Calculated properties

## C3GeSi3Sn in P3m1, trigonal, (0001) biaxial strain, ε = -1%
GFN1-xTB (tight binding) results
volume: 13.9 Å³ per atom

## SnGe7Si4 in P3m1
DFT (PBEsol) results
lattice constant a: 3.994 Å
lattice constant c: 19.80 Å
density: 4.489 g/cm³
mean distance to the nearest neighbour: 2.434 Å

## Ba2CaO9Zr3 in P-3m1, trigonal
DFT-LDA results
calculated smallest direct gap: 3.264 eV

## Si6TaTiW in P2, monoclinic
DFT (PBEsol) results
energy of formation: -0.57 eV per atom

## In6Se7 in P2_1/m, monoclinic, +1% strain applied along the [100] axis
DFT (PBE) results
volume: 27.3 Å³ per atom
expt.: unstrained In6Se7 (P21): volume = 25.55 Å³/atom (diffraction)

## Al3As3Mn6Zr in P-6m2, hexagonal, (0001) biaxial strain, ε = +1.5%
DFT (PBE) results
net moment: 0.93 μB per atom

## rutile O2W
DFT (r2SCAN) results
bulk modulus: 316 GPa

## calcite-type AlBO3, (0001) biaxial strain, ε = +3%
GW (G0W0 from PBE) results
calculated smallest direct gap: 8.407 eV

## Ge3Ni2SiZr2 in Pm, monoclinic
LAK results
density of states within about 0.2 eV of the Fermi level: 0.284 states/eV per atom

## zinc-blende GaP
GW (G0W0 from PBE) results
calculated band gap: 2.20 eV
expt.: band gap = 2.26 eV (cubic, 300 K)

## AlN2Sc in P4/mmm, tetragonal
GW (G0W0 from PBE) results
calculated band gap: 1.92 eV

## beta1-PdZn
DFT (PBE) results
volume: 14.5 Å³ per atom
expt.: volume = 14.06 Å³/atom (diffraction)

## Al2AsIn4P3Sb2 in Cm, monoclinic
DFT (PBEsol) results
calculated band gap: 0.22 eV

## NbTa2W3 in Cmm2, orthorhombic
DFT (PBEsol) results
density: 16.83 g/cm³
mean distance to the nearest neighbour: 2.739 Å
lattice constant a: 3.191 Å
lattice constant b: 4.559 Å
lattice constant c: 13.65 Å
mean distance from the Nb site to its 8 nearest neighbours: 2.801 Å

## CoCuPt in I4mm, tetragonal
DFT (PBEsol) results
density of states within about 0.2 eV of the Fermi level: 0.913 states/eV per atom
mean Fermi velocity: 3.317 10⁵ m/s
spin polarisation near the Fermi level: -62.25 %
largest spin moment on one atom: 1.922 μB

## GeNi3PtSi3 in Pm, monoclinic, +3% uniaxial deformation along [100], cell otherwise fixed
DFT-LDA results
density of states within about 0.2 eV of the Fermi level: 0.289 states/eV per atom
uniaxial stress, positive in tension: 8.462 GPa

## Fe2O4Pb in Cc, monoclinic, strained +1.5% in shear between [010] and [001]
DFT (PBE) results
mean distance to the nearest neighbour: 1.924 Å
shortest distance from O to its first shell of neighbours: 1.842 Å
longest distance from O to its first shell of neighbours: 1.883 Å

## AuMn in Pm-3m, cubic, -0.5% strain applied along the [001] axis
DFT (PBE) results
net moment: 0.00 μB per atom

## B2 AlCo
PBE+SOC results
density of states within about 0.2 eV of the Fermi level: 0.376 states/eV per atom

## ScGaO3 in C2/m, -1% uniaxial strain along [100]
DFT (PBE) results
calculated band gap: 3.56 eV

## Ga3N6Sc2Y in P3m1, trigonal
DFT (PBEsol) results
lattice constant a: 3.152 Å
lattice constant c: 15.08 Å
density: 6.041 g/cm³
mean distance to the nearest neighbour: 2.191 Å
shortest distance from Sc to its first shell of neighbours: 2.210 Å
longest distance from Sc to its first shell of neighbours: 2.240 Å

## F7FeLi2Zn in Ima2, orthorhombic
PBE+U results
largest spin moment on one atom: 4.430 μB

## FeCoO2 in P4/mmm
DFT (PBEsol) results
remark: not the ground state
lattice constant a: 2.990 Å
lattice constant c: 4.188 Å
density: 6.511 g/cm³
mean distance to the nearest neighbour: 2.094 Å
shortest distance from Fe to its first shell of neighbours: 2.094 Å
longest distance from Fe to its first shell of neighbours: 2.114 Å

## Fe2CoPtNi4 in Pmm2, +1.5% uniaxial strain along [010]
DFT (PBEsol) results
longest distance from Pt to its first shell of neighbours: 2.579 Å
mean transverse strain: -0.504 %